crystal; symmetry; case; method; result; observed
SnSSe; F-43m, cubic; -; HSE06 hybrid DFT; calculated band gap 1.5 eV; SnSSe (alloy, P-3m1): band gap = 1.59 eV (nanostructure, diffuse reflectance)
Hg4ZnSe2Te3; Cm; neutral Te vacancy (site 3 of 3), 30-atom cell, from the pure elements; GGA-PBEsol; formation energy 1.6 eV; -